1. monoclinic HfTaMoC$_{3}$ (space group C2, monoclinic): LDA density of states N(E) averaged over approximately E$_{F}$ ± 0.4 eV 0.400 states/eV per atom
2. tetragonal Sc$_{2}$In$_{2}$AlN$_{5}$ (space group I4mm, tetragonal): revPBE (remark: doubtful: it includes the strain energy of another functional's geometry) E$_{f}$ -0.63 eV/atom
3. orthorhombic Ba$_{2}$TiPbO$_{6}$ (space group Amm2, orthorhombic), ε_[100] = -1.5%, uniaxial: r²SCAN+rVV10 total energy per atom referenced to zero strain 2.030 meV atom⁻¹, uniaxial tensile stress (negative in compression) -2.987 GPa
4. wurtzite magnesium oxide, at a pressure of 4.5 GPa: SCAN volume 10.6 Å³ per atom [experiment: MgO (Fm-3m) at ambient pressure: volume = 9.44 Å³/atom (diffraction)]
5. rhombohedral GaAlO$_{3}$ (space group R$\bar{3}$c, rhombohedral): PBEsol ρ 5.207 g/cm^3, mean nearest-neighbour distance 1.843 angstrom, a 4.952 angstrom, c 13.04 angstrom, mean Ga-site bond distance (CN = 12) 2.562 angstrom
6. hexagonal ZrCo$_{6}$Ge$_{6}$ (space group P6/mmm, hexagonal): LDA density of states N(E) averaged over approximately E$_{F}$ ± 0.4 eV 0.714 states/eV per atom
7. MgZn2O3 (space group Cm), +1.6% biaxial strain in the (001) plane: LDA longest O bond length in the first coordination shell 1.977 angstrom, strain perpendicular to the (001) plane -1.909 %
8. rhombohedral NiMn (space group R$\bar{3}$m, rhombohedral): PBE (remark: doubtful) net magnetization 0.36 μ_B/atom